Calculated properties

ZrNbN2 (space group P3m1); LDA; volume 14 Å³ per atom
Pb2ZrHfO6 (space group Amm2); PBEsol; conduction-band effective mass 0.34 m0
CdMnS$_{2}$ (space group Cm, No. 8), [100] axis strained uniaxially by -1.2%; PBE; distance from Cd to its farthest first-shell neighbor 2.567 Å; ⟨ε$_{⊥}$⟩ 0.407 %
Cu; LDA; volume 11 Å³ per atom; vs lab value: volume 11.60 Å³/atom (diffraction)
orthorhombic GeSe; rVV10; theoretical minimum direct band gap 0.911 eV; vs lab value: smallest direct gap 1.15 eV (single crystal, room-temperature absorption)
MgH$_{2}$ (space group Imma, No. 74), initial space group C2/m; PBEsol; D$_{calc}$ 0.872 g/cm^3; average nearest-neighbour interatomic distance 1.852 Å; unit cell dimension a 3.827 Å; b-axis length 6.196 Å; c 8.458 Å; shortest Mg nearest-neighbor distance 1.806 Å; vs lab value: MgH2 (P42/mnm): density 1.45 g/cm³
ScCu$_{2}$GaO$_{4}$ (space group P$\bar{3}$m1, No. 164); PBEsol; bulk modulus 154 GPa
Ba3ZrTi2O9 (space group Amm2); HSE06+D3(BJ)-ATM; theoretical minimum direct band gap 3.769 eV
HfO2 (space group P42/nmc), -1.5% biaxial strain in the (001) plane; PBEsol; volume 11 Å³ per atom; vs lab value: unstrained HfO2 (P21/c): volume 11.53 Å³/atom (diffraction)
LiCdH2 (space group P4/mmm), at 10 GPa; r²SCAN; near-Fermi-level density of states (DOS, window half-width ≈ 0.2 eV) 0.143 states/eV per atom
T2-phase NaNbO$_{3}$, (100) plane strained biaxially by +1%, remaining dimensions unchanged; PET-OMAD-S+D3(BJ) (machine-learned potential); E(ε) − E(0) 2.913 meV/atom; mean in-plane stress σ$_{∥}$ (positive = tensile) 3.861 GPa
GeSn$_{5}$N$_{8}$ (space group F$\bar{4}$3m, No. 216), [001] axis strained uniaxially by +1.5%; r²SCAN (remark: doubtful); orientationally averaged effective hole mass (harmonic average) 0.773 m0